Computed values

BEEF-vdW predicts that SC16 GaAs has a volume of 22.4 Å³ per atom. In the lab, GaAs (F-43m) shows a volume of 22.59 Å³/atom (diffraction).
rev-vdW-DF2 predicts that Al₂S₂Se (Immm) has a mean electron mass of 0.50 electron masses.
r2SCAN+rVV10 gives Ta₂Ni₃Rh (R-3m) a volume of 13.2 Å³ per atom.
r2SCAN+D4+SOC predicts that ordered Ga₀.₅Al₀.₅Sb (Pmn2₁) (remark: doubtful: it includes the strain energy of another functional's geometry) has an energy of formation of -0.21 eV per atom.
GGA-PBEsol predicts that Ta5Rh (P4/mmm) (+1% biaxial strain in the (001) plane) (remark: without LO-TO splitting) has a top optical phonon of 186 cm⁻¹.
GGA-PBEsol predicts that K3Ta2PO9 (P-3m1) has a lowest optical phonon at the zone centre (negative if imaginary) of 162.9 cm⁻¹, a mean electronic relative permittivity of 5.121, a long-wavelength refractive index (mean over directions) of 2.263 and a birefringence (extraordinary less ordinary index) of -0.004.
rVV10 predicts that In2AlGaSSe3 (Cm) has a bulk modulus of 30 GPa.
PET-OMat-S (machine-learned potential) gives Ir₂NiPt₂ (R-3m) (remark: without LO-TO splitting) a top optical phonon of 242 cm⁻¹.
r2SCAN+SOC predicts that Mo₂Rh (I4/mmm) has a volume of 15.0 Å³ per atom.
HSE predicts that PdNiGe (P4/nmm) (+1.5% biaxial strain in the (110) plane) has a lowest optical phonon at the zone centre (negative if imaginary) of 98.40 cm⁻¹.
r2SCAN+D3(BJ) predicts that ZrPt₂S₃Se₃ (P3m1) (remark: without LO-TO splitting) has a top optical phonon of 334 cm⁻¹.
HSE06+D3(BJ) predicts that ZrS₂ (R-3m) has a computed band gap of 1.59 eV. In the lab, ZrS2 (1T, P-3m1) shows a band gap of 1.68 eV.